Calculated properties

Au7CuAl2 (I4/mmm, no. 139) by r2SCAN -> unit cell dimension a 4.179 Å, unit cell dimension c 20.04 Å, crystallographic density D_x 14.20 g cm⁻³, ⟨d_NN⟩ 2.643 Å, shortest interatomic distance 2.591 Å
D019 Ti3In (P63/mmc), V substituting for Ti, 1 in 18 by vdW-DF3-opt1 -> mean density of states in a window of roughly ±0.4 eV centred on E_F 1.257 states/eV per atom
TaWMoSe6 (Cm, no. 8) by r2SCAN (remark: doubtful: it includes the strain energy of another functional's geometry) -> ΔH_f -0.75 eV/atom
La3Al4Ge2 (C2/m), (010) surface, 8.6 Å film by PBEsol -> mean density of states in a window of roughly ±0.2 eV centred on E_F 0.646 states/eV per atom
MgF2(0 1 0) surface (Pbcn, no. 60), 8.3 Å film by WC -> ionization potential 8.31 eV
ordered Ga0.25Al0.75Sb (Cc, no. 9), Mg on the Al site (site 1 of 3), 1 in 12 by r2SCAN -> energy of substitution 0.41 eV
IrAsTe(1 0 0) surface (Pmn21, no. 31), 17.7 Å film by LDA (remark: doubtful: it includes the strain energy of another functional's geometry) -> surface energy per unit area 1.57 J/m^2
Rb2P3 (Fmmm, no. 69) by HSE06 -> calculated maximum bandgap in the neighbourhood of the Fermi energy 1.397 eV, calculated energy of the lowest unoccupied state relative to the highest occupied state 1.397 eV
Hf3Mn2Fe(1 0 1) surface (P4/mmm, no. 123), 11.8 Å film by r2SCAN -> mean density of states in a window of roughly ±0.2 eV centred on E_F 0.693 states/eV per atom, spin polarization around the Fermi energy -41.98 %, maximum local spin moment 4.031 μ_B
ScBi2SbTe6 (Pm, no. 6) by rVV10 (remark: doubtful) -> average electron effective mass 0.25 m₀
Ni4Cu3Zn (I4/mmm), (100) surface, 4.0 Å film by r2SCAN (remark: doubtful) -> mean density of states in a window of roughly ±0.2 eV centred on E_F 0.807 states/eV per atom
CdZn4Se2Te3 (Cm, no. 8), Bi on the Te site (next to 3 Cd and 1 Zn), 1 in 9 by r2SCAN+rVV10 (remark: doubtful: the moment doesn't fit the electron count, so bands are partly filled on this k-mesh) -> total spin magnetic moment of the cell 0.556 μ_B, maximum local spin moment 0.122 μ_B
IrNi3Si2 (Pmc21, no. 26), Cu on the Ni site (next to 8 Ni and 5 Si), 1 in 12 by PBEsol -> mean density of states in a window of roughly ±0.4 eV centred on E_F 0.290 states/eV per atom
GaAl2BP4 (P3m1), (11-20) surface, 3.7 Å film by SevenNet-l3i5 (machine-learned potential) -> surface energy per unit area 0.41 J/m^2
Hg4Zn3Cd3S6Te4 (Cm, no. 8) by Stillinger-Weber (force field) -> V/N 26.5 Å³/atom
bismuthinite (Bi2S3) (Pnma) by HSE06+D3 -> crystallographic density D_x 6.807 g cm⁻³, ⟨d_NN⟩ 2.628 Å, unit cell dimension a 11.42 Å, b-axis length 3.964 Å, unit cell dimension c 11.08 Å, Bi–neighbour distance averaged over the 3 closest atoms 2.667 Å [experimental value: density = 6.8081 g/cm³ (bismuthinite, stibnite type, 299 K, X-ray diffraction), a = 11.354, b = 3.991, c = 11.188 Å (diffraction, on the paper's own axes)]
Ca2MgIn6 (P-3m1) by PET-OMat-S (machine-learned potential) -> ΔH_f -0.28 eV/atom
MgZn2HgTe4 (I-4, no. 82) by MACE-MPA-0+D3(BJ) (machine-learned potential) -> modulus of rigidity (Hill average) 15.48 GPa, Hill Young's modulus E_H 41.74 GPa, elastic tensor component C11 57.31 GPa, elastic tensor component C12 39.98 GPa, elastic tensor component C13 40.14 GPa, elastic tensor component C33 56.24 GPa
ThCr2Si2-type GdIr2Si2(1 0 0) surface, 8.1 Å film by PBEsol (remark: not the ground state) -> E_vac − E_F 4.38 eV
Cu2CdSiSe4 (Pmn21, no. 31), Nb on the Cd site, 1 in 4 by HSE06 -> energy of substitution 2.03 eV
K2HgSnSe4 (I-42m), (100) surface, 12.0 Å film by LAK -> calculated direct band gap 2.319 eV
RhPt3Pd3 (R-3, no. 148), neutral Pd antisite on the Pt site, 28-atom cell, from the pure elements by vdW-DF3-opt2 (remark: doubtful: it includes the strain energy of another functional's geometry) -> formation energy 0.06 eV
wolframite-type GaTaO4, Ni on the Ta site, 1 in 4 by r2SCAN-L (remark: doubtful: it includes the strain energy of another functional's geometry) -> energy of substitution 9.86 eV
YFeSi (P4/nmm, no. 129), neutral Y vacancy, 24-atom cell by PBEsol -> mean density of states in a window of roughly ±0.4 eV centred on E_F 0.922 states/eV per atom